formula  symmetry  case  functional  result  expt.
Ca₂HgZnS₄  R3m, No. 160  -  r2SCAN meta-GGA  hole effective mass (harmonic mean over directions) 0.451 m_e  -
Mg2HfO4  Fd-3m  at 12 GPa  HSE06+BSE  index of refraction at 589 nm (excitons included) 1.933  -
2H-cuprous aluminate  P6₃/mmc, No. 194  at a pressure of 12 GPa  WC  atomic volume 9.4 Å³ per atom  CuAlO2 (P63/mmc) at ambient pressure: volume 9.99 Å³/atom (diffraction)
anatase titanium dioxide  -  under +4.5% shear between [001] and [100]  r2SCAN meta-GGA  mean nearest-neighbor separation 1.930 Å; shortest Ti–neighbor distance in the first coordination shell 1.928 Å; maximum first-shell Ti–neighbour separation r_max 1.991 Å  -